Simulation summary

At the SevenNet-0 (machine-learned potential) level, HfZr3S8 [Amm2] shows a frequency of the lowest Γ-point optical mode (negative values denote imaginary frequencies) of 65.78 cm-1. At the DFT-PBEsol level, hexagonal WP [P$\bar{6}$m2, no. 187] shows an electronic DOS in a window of about ±0.2 eV centered on the Fermi energy of 0.379 states/eV per atom and an average v$_F$ of 6.864 10⁵ m/s. According to GFN1-xTB (tight binding), cubic TiS2 [Fd-3m] (at 4 GPa) has a frequency of the lowest Γ-point optical mode (negative values denote imaginary frequencies) of 57.45 cm-1. At the MACE-MPA-0 (machine-learned potential) level, monoclinic YNbO$_4$ [P2$_1$, no. 4] shows a Voigt–Reuss–Hill shear modulus of 63.29 GPa and a Young's modulus (Voigt–Reuss–Hill average) of 163.2 GPa. Measurements on CuGaS2 (I-42d) find a volume of 18.75 Å³/atom (diffraction). According to SevenNet-l3i5 (machine-learned potential), rhombohedral CuGaS$_2$ [R$\bar{3}$m, no. 166] has a volume of 16.0 Å3/atom. At the DFT-r2SCAN level, monoclinic InGa$_5$N$_6$ [Cm, no. 8] shows a volume of 12.1 Å3/atom. According to MACE-MPA-0 (machine-learned potential), orthorhombic CSi$_3$O$_8$ [Cmmm, no. 65] has a volume of 7.8 Å3/atom. At the rVV10 level, trigonal GeScSb$_3$S$_7$ [P3m1, no. 156] (remark: without LO-TO splitting) shows a highest phonon wavenumber at q = 0 (without LO–TO splitting) of 308 cm-1. According to Stillinger-Weber (force field), Cd3ZnSeTe3 [R3m] has a frequency of the lowest Γ-point optical mode (negative values denote imaginary frequencies) of 39.62 cm-1. According to MS2, rhombohedral CuBiCl$_4$ [R$\bar{3}$m, no. 166] has an effective mass of electrons of 0.91 m_0. At the PET-OMat-S (machine-learned potential) level, monoclinic Pt$_2$Ti$_2$GeSi$_3$ [Pm, no. 6] shows a formation energy from the elements of -0.54 eV atom⁻¹. According to WC, Re2MoO9 [P4/mmm] (remark: doubtful: it includes the strain energy of another functional's geometry) has a formation energy from the elements of -1.79 eV atom⁻¹. According to HSE06@PBE, rhombohedral SrB$_2$SnO$_6$ [R$\bar{3}$, no. 148] (in the unit cell of CaB$_2$SnO$_6$) has a calculated energy band gap of 5.97 eV. According to DFT-PBE, cubic CsFe$_{12}$Zn [Fm$\bar{3}$c, no. 226] has a largest local magnetic moment (spin contribution) of 2.580 μ_B. At the DFT-PBE level, orthorhombic TiV$_2$NbO$_8$ [Pmmm, no. 47] shows a magnetic moment of 0.23 μB/atom. According to DFT-PBEsol, hexagonal Mn$_4$C$_2$AsCl [P$\bar{6}$m2, no. 187] has a magnetic moment of 1.05 μB/atom. According to PBE+D3(BJ), hexagonal MoNbS$_4$ [P$\bar{6}$m2, no. 187] (+2.4% equibiaxial strain in (0001), other strain components zero) has an average nearest-neighbor distance ⟨d$_{NN}$⟩ of 2.452 Å, a shortest S–neighbor distance in the first coordination shell of 2.436 Å and a maximum first-shell S–neighbour separation r$_{max}$ of 2.468 Å. Experiment gives CdTe (F-43m) a Poisson's ratio of 0.41 (zincblende), a longitudinal speed of sound of 3.4 km/s (zincblende, 300 K), a transverse speed of sound of 1.7 km/s (zincblende, 300 K) and a Debye temperature of 158 K. At the DFT-PBEsol level, cubic CdTe shows a ν$_H$ of 0.348, a v$_L$ (polycrystal) of 3.230 km/s, a transverse sound velocity v$_t$ of the polycrystalline aggregate of 1.559 km/s and a Debye temperature from elastic wave velocities of 160.4 K. According to optB88-vdW, SnSi3CGe3 [Pm] (+3% biaxial strain in the (001) plane, other dimensions held) has an electronic DOS in a window of about ±0.2 eV centered on the Fermi energy of 0.137 states/eV per atom. At the HSE06@PBE level, monoclinic YGaAl$_4$N$_6$ [Cm, no. 8] (under biaxial strain of +3% in the (100) plane) shows a calculated E$_g$^dir of 3.765 eV. According to r²SCAN+rVV10, HfRu2N3 [P-3m1] has an electronic DOS in a window of about ±0.2 eV centered on the Fermi energy of 0.554 states/eV per atom. According to DFT-PBEsol, Co2Ni2SiGe [P-6m2] has a volume of 10.8 Å3/atom. At the AM05 level, tetragonal Sr$_2$ZrTiO$_6$ [P4/mmm, no. 123] shows a volume of 13.1 Å3/atom. According to vdW-DF-cx, rhombohedral Pb$_2$HfZrO$_6$ [R3m, no. 160] (under biaxial strain of -1.2% in the (11$\bar{2}$0) plane) has a calculated energy band gap of 2.87 eV. As measured, CaTl (Pm-3m) has a volume of 28.47 Å³/atom (diffraction). According to PET-OMat-S (machine-learned potential), CsCl-type CaTl [Pm$\bar{3}$m, no. 221] has a volume of 29.8 Å3/atom. According to DFT-r2SCAN, TaNb3C4 [Pmm2] has an electronic DOS in a window of about ±0.4 eV centered on the Fermi energy of 0.217 states/eV per atom. According to HSE06@PBE, inverse spinel Cd$_2$SnO$_4$ [Imma, no. 74] has a calculated E$_g$^dir of 1.709 eV. According to DFT-PBE, LaHg2 [P6/mmm] has a frequency of the lowest Γ-point optical mode (negative values denote imaginary frequencies) of 41.06 cm-1. According to DFT-PBEsol, monoclinic MgCdZn$_2$O$_4$ [Pm, no. 6] (remark: doubtful) has an average ε$_∞$ of 5.334 and an isotropically averaged refractive index n(λ → ∞) of 2.310. At the DFT-PBEsol level, orthorhombic HfZr$_3$O$_8$ [Amm2, no. 38] (+1% uniaxial deformation along [100]) shows a maximum first-shell Hf–neighbour separation r$_{max}$ of 2.069 Å and a ⟨ε$_⊥$⟩ of -0.336 %. According to PBE+D3, monoclinic Sn$_2$S$_3$Se [Pm, no. 6] (under biaxial strain of +3% in the (100) plane) has an effective mass of electrons of 0.34 m_0. In the lab, SrTiO3 (Pm-3m) shows an electron mass of 1.8 mₑ (roughly, a density-of-states mass, at light doping, below 9 K, from the electronic specific heat, on Nb-doped single crystals). According to DFT (LDA), tetragonal SrTiO$_3$ [P4/mbm, no. 127] (in the unit cell of SrHfO$_3$) has an effective mass of electrons of 0.59 m_0.